Computed values

tetragonal CaTiO3 (I4/mcm), uniaxial strain ε = -2% along [110]; DFT-PBE; cell volume per atom: 11.3 Å³/atom [measured: unstrained CaTiO3 (I4/mcm): volume = 11.76 Å³/atom (298 K, diffraction)]
orthorhombic YScInN3 (Imm2), -2.4% equibiaxial strain in (001); DFT-PBEsol; cell volume per atom: 12.2 Å³/atom
In4GaAlN6 (P3m1); GFN1-xTB (tight binding); cell volume per atom: 15.8 Å³/atom
orthorhombic TaWMo (Fmm2), -0.8% equibiaxial strain in (001); EAM (force field); cell volume per atom: 16.2 Å³/atom